DFT results

Cd5S4Te (R3m, rhombohedral) / Stillinger-Weber (force field) (remark: without LO-TO splitting) / top zone-centre optical mode 372 cm^-1
hcp scandium (P6_3/mmc, hexagonal), (0001) face, 20.3 Å thick film / PBEsol / E_surf 1.40 J/m^2
Sc2Ta2GaAs (F222), (110) surface, 11.4 Å film / r2SCAN / WF 3.61 eV
Sr2F3Cl (R3m), (11-20) surface, 6.3 Å film / PBE+D3(BJ) / ionization potential 6.13 eV
Zn6STe5 (P1) / Stillinger-Weber (force field) / volume per atom 26.8 Å³/atom
K2SbNbO6 (Pm, monoclinic), neutral oxygen-site vacancy (VO) (site 5 of 5), supercell of 30 atoms / PBEsol / mean outward NN displacement Δr around the defect 0.046 Å / greatest distance moved by any host atom 0.229 Å
SnGeS2 (Pmc2_1, orthorhombic) / HSE06@PBE / calculated minimum direct band gap 1.936 eV
Zr2AlAsTe2 (P-4m2, tetragonal) / PBE / unit cell dimension a 3.791 Å
PdNb2S6 (C2/m, monoclinic), freestanding sheet, 2L / LDA / DOS within ~0.2 eV of EF 0.174 states/eV per atom
Co2NiSi6 (Immm), (100) surface, 5.7 Å film / vdW-DF-cx (remark: doubtful: it includes the strain energy of another functional's geometry) / E_surf 2.05 J/m^2
lithium selenogallate, (11-20) thin film, with a thickness of about 8 Å, orientation given in the ordered crystal's own axes / HSE06 / ionization potential 6.40 eV
CoCuSn2 (P-3m1, trigonal) / PBEsol / ΘD (elastic) 302.8 K
GaAlO3 (Pmn21), (100) surface, 6.1 Å film / HSEsol (remark: doubtful: the cells may differ in a second way, such as a distortion that only some of them made, so their differences needn't come from the stated change) / calculated bandgap energy 4.54 eV; vs measured: GaAlO3 (alloy, R-3c): band gap 6.45 eV (film, XPS energy-loss onset)
Ta3Sn (Pm-3n), neutral Sn vacancy, 32-atom cell, Sn-rich / LDA / defect formation energy 4.61 eV
Ge3As4 (P-43m) / PBE / bulk modulus B 47 GPa
In3GaP4 (P-43m, cubic), neutral indium-on-gallium antisite (InGa), supercell of 32 atoms / HSE06@PBE / calculated largest spacing between adjacent energy levels near the Fermi level 1.323 eV / calculated ε(lowest unoccupied) − ε(highest occupied) 1.323 eV; vs measured: In0.75Ga0.25P (P63mc): band gap 1.6 eV (nanostructure, 10 K, photoluminescence assigned to band-to-band emission)
chromium tetraboride (Immm, orthorhombic) / LDA / DOS within ~0.2 eV of EF 0.103 states/eV per atom
AlTaCSi (R3m), Ge substituting for Si, 1 in 7 / PBE / DOS within ~0.4 eV of EF 0.284 states/eV per atom
Pt2Se3Te (P3m1, trigonal) / LDA / formation energy per atom -0.32 eV per atom
theta-aluminium oxide (C2/m, monoclinic), (100) face, 22.9 Å thick film / HSE06@PBE / calculated bandgap energy 6.07 eV; vs measured: bulk Al2O3 (θ, C2/m): band gap 7.4 eV
LaCo2Ge (R-3m), neutral La vacancy, 32-atom cell / LDA / greatest distance moved by any host atom 0.226 Å
TiS2 (Pca21), (100) surface, 12.2 Å film / PBE / ionization potential 4.69 eV
Hf3TiN4 (Pm-3m, cubic), vanadium substituting for titanium, 1 out of 4 / PBEsol / unit cell dimension a 4.433 Å / ⟨d⟩ from the doped site to its 6 NNs 2.216 Å / atomic volume change ΔΩ/Ω0 -0.191 %
MnSb2Se4 (P-1, triclinic), neutral selenium-site vacancy (VSe) (site 4 of 4), supercell of 28 atoms / rVV10 (remark: not the ground state; doubtful) / spin polarization P close to the Fermi level 1.64 %
Hf5C4N (R-3m, rhombohedral), neutral interstitial carbon (C_{i}), supercell of 30 atoms / PBEsol / DOS within ~0.4 eV of EF 0.205 states/eV per atom
A15 Ti3Au / r2SCAN / DOS within ~0.4 eV of EF 1.003 states/eV per atom
Ge2NBr (Pmn2_1, orthorhombic), freestanding sheet, 2L / optB88-vdW / ionization potential 5.59 eV
rutile hafnium dioxide, (001) face, 8.0 Å thick film / PBEsol / E_vac − E_CBM 2.04 eV; vs measured: HfO2 (phase not stated): electron affinity 2.7 eV
MgHgSe2 (P-4m2, tetragonal) / PBEsol+D3(BJ) / reciprocal of the direction-averaged inverse hole effective mass 0.219 m0
ZnGeAsP (I2_12_12_1, orthorhombic) / HSE06 / calculated bandgap energy 1.64 eV
GeSi3C3Sn (P3m1), P substituting for Si (next to 1 C), 1 in 12 / PBE+D3 (remark: doubtful: it includes the strain energy of another functional's geometry) / substitutional energy 0.26 eV
CeRuPO (P4/nmm, tetragonal) / PBEsol / unit cell dimension a 3.971 Å / unit cell dimension c 7.861 Å / crystallographic density Dx 7.720 g cm⁻³ / mean nearest-neighbor separation 2.313 Å / minimum interatomic distance 2.307 Å; vs measured: a = 4.027 Å (tetragonal ZrCuSiAs type, powder XRD)